First-principles data

PET-MAD-S 1.6 (machine-learned potential) gives tetragonal In4Sr3BaP4 in I4mm a cell volume per atom of 30.2 Å3/atom. PBEsol predicts that orthorhombic Mg2SiGeO6 in Amm2 (periodic 2/2 multilayer) has a cell volume per atom of 8.7 Å3/atom. SevenNet-0 (machine-learned potential) gives rhombohedral GaAlZnCoSc4 in R3m (periodic 1/1 multilayer) a cell volume per atom of 18.1 Å3/atom. r²SCAN predicts that cubic Fe3Ge in Pm-3n has a cell volume per atom of 12.4 Å3/atom. In experiments on Fe3Ge (P63/mmc), the volume is 12.21 Å³/atom (diffraction). r²SCAN+rVV10 gives rhombohedral WPtSe4 in R-3m (periodic 1/1 multilayer) a cell volume per atom of 22.1 Å3/atom. PET-OMat-S (machine-learned potential) gives orthorhombic InTi2 in Cmcm a cell volume per atom of 18.6 Å3/atom. PBEsol gives Rh6FeIr in P-6m2 (1 + 1 superlattice) a cell volume per atom of 13.4 Å3/atom. PBEsol gives CuGeAsS in R3m a cell volume per atom of 19.8 Å3/atom. PET-OMat-S (machine-learned potential) predicts that tetragonal NiCoPt6Fe4 in P4/mmm (periodic 2/2 multilayer) has a cell volume per atom of 13.8 Å3/atom. HSE06 gives monoclinic Hg4Mg2S4TeSe in Cm a cell volume per atom of 27.0 Å3/atom. MEAM (force field) gives FeCo2Ni2 in P4/m (1 + 1 superlattice) a cell volume per atom of 11.2 Å3/atom. r²SCAN gives tetragonal scheelite VBiO4 in I4_1/a a cell volume per atom of 12.7 Å3/atom. Experiment gives VBiO4 (Pbcn) a volume of 13.51 Å³/atom (diffraction). WC gives KNbO3 in P4mm a cell volume per atom of 12.8 Å3/atom. In experiments on KNbO3 (P4mm), the volume is 12.98 Å³/atom (diffraction). r²SCAN gives tetragonal RhRuMoW in P4mm (periodic 1/1 multilayer) a cell volume per atom of 14.7 Å3/atom. vdW-DF3-opt1 predicts that tetragonal IrHf in P4/mmm has a cell volume per atom of 17.0 Å3/atom. PBEsol predicts that monoclinic CdMgC3 in P2/c (periodic 2/2 multilayer) has a cell volume per atom of 11.9 Å3/atom.